## Au2BaSe4Si (space group I222)
r2SCAN+rVV10 results
average volume per atom: 27 Å^3/atom

## Be3As2 (beryllium arsenide) (space group I4_1/acd)
r2SCAN+rVV10 results
average volume per atom: 15 Å^3/atom

## Co2CuNaO4 (space group P6_3/mmc)
DFT (r2SCAN) results
average volume per atom: 10 Å^3/atom

## F18Mn5Ni4 (space group P321)
r2SCAN+U results
average volume per atom: 12 Å^3/atom

## KAuSe2 (space group P4/mbm)
DFT (PBE) results
average volume per atom: 29 Å^3/atom
experiment: volume = 27.16 Å³/atom (diffraction)

## BaO4SrTi (space group P2_1)
DFT (r2SCAN) results
average volume per atom: 19 Å^3/atom

## Gadox (gadolinium oxysulfide)
r2SCAN+rVV10 results
average volume per atom: 17 Å^3/atom
experiment: volume = 17.15 Å³/atom (293 K, diffraction)

## Li2GeO3 (lithium metagermanate) (space group P2_1/c)
DFT (PBEsol) results
average volume per atom: 11 Å^3/atom
experiment: Li2GeO3 (Cmc21): volume = 10.66 Å³/atom (diffraction)

## F8Fe3Na2 (space group R-3m)
r2SCAN+U results
average volume per atom: 14 Å^3/atom

## Br2InTl (space group R-3m)
DFT (r2SCAN) results
average volume per atom: 37 Å^3/atom

## NiRhSr (space group Imma)
DFT (r2SCAN) results
average volume per atom: 18 Å^3/atom

## Mn5Be2P (space group I4/mcm)
DFT (r2SCAN) results
average volume per atom: 12 Å^3/atom

## Ba2Ni2O5 (space group Amm2)
r2SCAN+U results
average volume per atom: 15 Å^3/atom

## Co4Mn11O24 (space group Cm)
r2SCAN+U results
average volume per atom: 10 Å^3/atom

## Co5H3La (space group Amm2)
DFT (r2SCAN) results
average volume per atom: 11 Å^3/atom

## Mn2Nb2O9 (space group C2/m)
r2SCAN+U results
average volume per atom: 11 Å^3/atom